DFT results

At the rigid-ion Morse (force field) level, SrTiO<sub>3</sub> (No. 99) (remark: doubtful) shows a volume of 12.1 Å³ per atom. When SrTiO3 (Pm-3m) is measured, the volume is 11.85 Å³/atom (diffraction).
At the PBE level, NbTi<sub>2</sub>TaSi<sub>4</sub> (No. 47) (at 16 GPa) shows a volume of 14.0 Å³ per atom.
At the revPBE level, SiSn (No. 186) shows a volume of 28.4 Å³ per atom.
According to MACE-MPA-0 (machine-learned potential), MgCdSe<sub>2</sub> (No. 160) has a volume of 28.7 Å³ per atom.
According to PBE, BaHfInSi<sub>2</sub> (No. 65) has a volume of 24.5 Å³ per atom.
According to r²SCAN, B2 AlRu has a volume of 13.3 Å³ per atom. In experiments on it, the volume is 13.39 Å³/atom (diffraction).
At the MACE-MPA-0 (machine-learned potential) level, Mg<sub>3</sub>S<sub>2</sub>Se (No. 71) shows a volume of 18.7 Å³ per atom.
At the r²SCAN level, TiNbGe4 (F222) (at 20 GPa) shows a volume of 14.3 Å³ per atom.
According to PBEsol, TiSi2O6 (C2) (-1.2% uniaxial strain along [010]) has a volume of 13.4 Å³ per atom.
According to PBE, Li<sub>6</sub>NBr<sub>3</sub> (No. 87) (started as I4/m) has a volume of 18.0 Å³ per atom. In experiments on Li6NBr3 (Fm-3m), the volume is 17.59 Å³/atom (diffraction).
According to PBEsol, Cu5In4Sn (Cm) has a volume of 17.6 Å³ per atom.
According to GFN1-xTB (tight binding), W<sub>4</sub>S<sub>7</sub>Se (No. 156) (+1.6% biaxial strain in the (0001) plane) has a volume of 17.7 Å³ per atom.